paraguanajuatite (bismuth selenide), uniaxial ε_[11-20] = +2.4%, ε<sub>⊥</sub> = 0
functional: rVV10
remark: doubtful: the gap is so narrow that the bands may be crossed or inverted
calculated band-gap energy: 0.09 eV
observed: unstrained Bi2Se3 (tetradymite, R-3m): band gap 0.27 eV (298 K)

epsilon-dititanium nitride, +0.75% [110] uniaxial strain
functional: HSE06
calculated band-gap energy: 0.00 eV

Ba<sub>2</sub>BiO<sub>6</sub>Os (R-3, No. 148), under 6 GPa pressure
functional: HSE06
remark: not the ground state
calculated band-gap energy: 2.06 eV

Ba<sub>2</sub>O<sub>9</sub>SrW<sub>2</sub> (R-3m, No. 166), sheared by +3.38% between the [1-100] and [0001] axes
functional: HSE06
calculated band-gap energy: 4.12 eV

Cu<sub>2</sub>NbRu (P4/mmm, No. 123), fixed NbRuIr<sub>2</sub> cell
functional: LDA
calculated band-gap energy: 0.00 eV

silver niobate (AgNbO<sub>3</sub>) (R-3c, No. 167)
functional: DD-r2SCANH
calculated band-gap energy: 2.31 eV
observed: AgNbO3 (Pbcm): optical gap 2.8 eV (roughly, at an unstated temperature, by optical absorption, on a polycrystal)

Ga2Al3P3As2 (R3m), +1% biaxial strain in the (0001) plane
functional: HSE06
calculated band-gap energy: 1.99 eV

GeLi<sub>2</sub>S<sub>4</sub>Sr (I-42m, No. 121)
functional: HSE06
calculated band-gap energy: 3.29 eV
observed: band gap 3.75 eV (powder, optical absorption edge)

Al<sub>3</sub>As<sub>6</sub>Ga<sub>2</sub>In (P3m1, No. 156), under biaxial strain of +1.5% in the (0001) plane
functional: r2SCAN+D3(BJ)-ATM
calculated band-gap energy: 0.85 eV

Al<sub>2</sub>O<sub>5</sub>Zr (Cmcm, No. 63)
functional: r2SCAN+D3(BJ)
calculated band-gap energy: 5.34 eV

zincblende aluminum arsenide (F-43m, No. 216)
functional: r2SCAN+D3(BJ)
calculated band-gap energy: 1.81 eV
observed: band gap 2.2 eV (298 K)

AuCu<sub>3</sub>Zn<sub>4</sub> (P4/mmm, No. 123), sheared by +4.5% between the [100] and [001] axes
functional: r2SCAN
calculated band-gap energy: 0.00 eV

Mg2CdZnSe4 (Cm), -1.6% biaxial strain in the (001) plane
functional: DD-r2SCANH
calculated band-gap energy: 3.24 eV

ordered W<sub>0.5</sub>Mo<sub>0.5</sub> (P4<sub>2</sub>/mmc, No. 131)
functional: PBEsol
calculated band-gap energy: 0.00 eV

post-perovskite magnesium metasilicate
functional: r2SCAN+D3(BJ)
calculated band-gap energy: 6.17 eV
observed: MgSiO3 (enstatite, Pbca): band gap 8.8 eV (300 K, normal-incidence specular reflectance)

CuGeHf<sub>2</sub> (P4/mmm, No. 123)
functional: HSEsol
calculated band-gap energy: 0.00 eV

LiFeTi2O6 (R3)
functional: PBEsol+DMFT
remark: not the ground state
calculated band-gap energy: 2.69 eV

8H-silicon carbide, +1.5% [0001] uniaxial strain
functional: DD-r2SCANH
calculated band-gap energy: 2.92 eV
observed: unstrained SiC (8H, P63mc): band gap 2.86 eV (indirect, exciton gap)

CaO<sub>8</sub>SnSrTi<sub>2</sub> (Cm, No. 8)
functional: GW (G0W0@PBEsol)
calculated band-gap energy: 5.25 eV

LuSbTe (I4/mmm)
functional: PBEsol
calculated band-gap energy: 0.00 eV

In<sub>2</sub>N<sub>4</sub>ScY (P4mm, No. 99)
functional: LDA
calculated band-gap energy: 0.51 eV

As<sub>3</sub>Ba<sub>4</sub>BiCd<sub>2</sub> (Cm, No. 8)
functional: HSE06
calculated band-gap energy: 0.58 eV

AuBiIn (F-43m, No. 216)
functional: LDA
calculated band-gap energy: 0.00 eV

NiPtTe<sub>4</sub> (C2/m, No. 12)
functional: r2SCAN+D3(BJ)
calculated band-gap energy: 0.00 eV